Task: estimate the PBEsol result for CsKMnCl4Br2 [No. 119].
Answer: largest spin moment on one atom 2.835 μB

Task: estimate the PBEsol+D3 result for CdS [No. 186].
Answer: volume 24.0 Å³ per atom
In the lab, CdS (F-43m) shows a volume of 24.81 Å³/atom (diffraction).

Task: estimate the Tersoff (force field) result for 4H-Ge.
Answer: volume 22.6 Å³ per atom
In the lab, Ge (Fd-3m) shows a volume of 22.64 Å³/atom (298 K, diffraction).

Q: What does r2SCAN give for YNiIn5 [P4/mmm]?
A: The density of states within about 0.2 eV of the Fermi level is 0.431 states/eV per atom.